Benchmark for Eu2AuGe3 (Fmmm)

Volume. Calculations give 23.55 Å³/atom with r2SCAN. In the lab it is 23.89 Å³/atom (293 K, diffraction).